Calculated properties

| formula | symmetry | system | theory | remark | result | measured |
|---|---|---|---|---|---|---|
| Ga5Al3Se8 | P3m1 | neutral Se vacancy (site 6 of 8), 48-atom cell, from the pure elements | MACE-MPA-0 (machine-learned potential) | doubtful: it includes the strain energy of another functional's geometry | formation energy E_f 2.44 eV | - |
| GaAlO3 | Cc | (010) surface, 5.6 Å film | PBEsol | - | surface energy per unit area 1.10 J/m² | - |
| MgZn2O3 | R3, #146 | neutral missing Mg atom (site 1 of 2), 24-atom supercell, elemental reference states | MACE-MPA-0 (machine-learned potential) | - | formation energy E_f 7.32 eV | - |
| ordered Zr0.5Ti0.5N | R-3m, #166 | (10-10) facet, film thickness 3.6 Å | PBE | - | density of electronic states g(E) within roughly 0.2 eV on either side of the Fermi level 0.716 states/eV per atom | - |
| CdGePAs | R3m | (11-20) surface, 6.2 Å film | LDA | - | density of electronic states g(E) within roughly 0.2 eV on either side of the Fermi level 0.326 states/eV per atom | - |
| silver(I) carbonate (Ag2CO3) | P21/m, #11 | (001) facet, film thickness 14.8 Å | HSE06@PBE | - | calculated bandgap energy 2.13 eV | bulk Ag2CO3 (monoclinic, P21/m): band gap = 2.5 eV |
| hexagonal-diamond germanium | P63/mmc, #194 | neutral Ge self-interstitial, 48-atom supercell, elemental reference states | SevenNet-0 (machine-learned potential) | - | formation energy E_f 1.23 eV | - |
| Sc2GaN3 | Immm, #71 | (010) facet, film thickness 6.8 Å | PBEsol | doubtful: it includes the strain energy of another functional's geometry | surface energy per unit area 1.25 J/m² | - |
| SnPtSe4 | P-3m1, #164 | Cr incorporated on the Sn sublattice, 1/4 substitution | PET-OMat-S (machine-learned potential) | doubtful: it includes the strain energy of another functional's geometry | energy of substitution -0.50 eV | - |
| Sc3B5AsP7 | Pm | - | PBEsol | - | avg. NN distance (As) 1.997 angstrom; avg. NN distance (P) 1.946 angstrom | - |
| ordered W0.5Mo0.5Se2 | P-6m2, #187 | neutral Mo-on-Se antisite (next to 3 W), calculated in a cell of 24 atoms | HSE06 | - | calculated largest eigenvalue gap in the neighborhood of the Fermi level 0.745 eV; calculated HOMO-LUMO energy gap ΔE_HL 0.745 eV; total spin moment m_s of the cell 2 μB; maximum atom-resolved spin moment 1.916 μB | W0.5Mo0.5Se2 (monolayer, P63/mmc): optical gap = 1.57 eV (monolayer, 300 K, photoluminescence) |
| lanthanum lutetium oxide (LaLuO3) | P3m1, #156 | (11-20) facet, film thickness 5.6 Å | PBE | - | average nearest-neighbour interatomic distance 2.171 angstrom; slab thickness d between the centres of the outermost atoms 4.603 angstrom; shortest interatomic distance 1.993 angstrom | - |
| ScTaRu2 | Fm-3m, #225 | (110) facet, film thickness 6.7 Å | LDA | doubtful: it includes the strain energy of another functional's geometry | surface energy per unit area 2.90 J/m² | - |
| Hf2ZrSe4Te2 | C2/m | - | PBE+D3(BJ) | - | average layer-to-layer distance 6.307 angstrom | - |
| half-Heusler TiPtGe | - | (110) facet, film thickness 10.5 Å | r2SCAN | - | surface energy per unit area 2.13 J/m² | - |
| CdSb2 | Pna21 | (100) surface, 5.7 Å film | PET-OMAD-S (machine-learned potential) | - | surface energy per unit area 0.25 J/m² | - |
| Ge2Si | P3m1, #156 | neutral Ge-on-Si antisite (site 2 of 4), Si-rich environment, 36 atoms per supercell | r2SCAN | doubtful: it includes the strain energy of another functional's geometry | formation energy E_f -0.05 eV | - |
| Hf3TiN4 | Pm-3m | V substituting for Ti, 1 in 4 | PET-OMat-S (machine-learned potential) | - | energy of substitution 1.53 eV | - |
| HgTe | F-43m | (110) surface, 11.5 Å film | PW91 | - | CBM depth below vacuum 4.33 eV | HgTe (F-43m): electron affinity = 5.5 eV |
| Al3Co | Pm-3m, #221 | - | PBEsol | - | bulk modulus B_0 137 GPa | - |
| ordered MoSe0.5Te1.5 | P3m1, #156 | Bi incorporated on the Te sublattice (site 1 of 3), 1/12 substitution | PBEsol | - | calculated largest eigenvalue gap in the neighborhood of the Fermi level 0.302 eV; calculated HOMO-LUMO energy gap ΔE_HL 0.000 eV | - |
| HfTiGa2As2 | C2 | Zr substituting for Ti, 1 in 6 | PBEsol | - | density of electronic states g(E) within roughly 0.4 eV on either side of the Fermi level 0.332 states/eV per atom | - |
| ordered MgZr0.5Ti0.5S3 | R3, #146 | neutral missing Mg atom (site 2 of 2), calculated in a cell of 40 atoms | PBE | - | mean outward relaxation of the nearest neighbours around the defect 0.066 angstrom; maximum host-atom displacement 0.165 angstrom | - |
| Si4Ge3C | P-43m | Al substituting for Si, 6.25% Al | PBEsol | - | density of electronic states g(E) within roughly 0.4 eV on either side of the Fermi level 0.175 states/eV per atom | - |
| Fe3Au5 | P2/m, #10 | - | PET-OMat-S (machine-learned potential) | - | bulk modulus B_0 131 GPa | - |
| ZnN4H8Br2 | C2/m, #12 | - | r2SCAN | - | calculated largest eigenvalue gap in the neighborhood of the Fermi level 5.025 eV; calculated HOMO-LUMO energy gap ΔE_HL 5.025 eV | - |
| CdZn2S2Se | I-4m2 | (100) surface, 4.0 Å film | LDA | - | IP 5.92 eV | - |
| GaB5P3As3 | P3m1 | Ge substituting for B (site 3 of 5), 1 in 15 | r2SCAN | - | energy of substitution 1.74 eV | - |
| AuCd | R-3m, #166 | (11-20) facet, film thickness 9.0 Å | PBEsol | - | average nearest-neighbour interatomic distance 2.788 angstrom; slab thickness d between the centres of the outermost atoms 7.684 angstrom; shortest interatomic distance 2.746 angstrom | - |
| AuCuSn2 | Imm2, #44 | - | PBEsol | - | unit cell dimension a 4.270 angstrom; lattice parameter b 10.53 angstrom; c 7.287 angstrom; calculated density 10.10 g/cm³; average nearest-neighbour interatomic distance 2.642 angstrom; shortest interatomic distance 2.472 angstrom | - |
| titanium orthosilicate (TiSiO4) | Cmmm, #65 | - | MACE-MPA-0 (machine-learned potential) | - | V/N 9.3 Å³ per atom | - |
| TiNbGe4 | F222 | (110) surface, 6.6 Å film | PBE | - | density of electronic states g(E) within roughly 0.2 eV on either side of the Fermi level 0.498 states/eV per atom | - |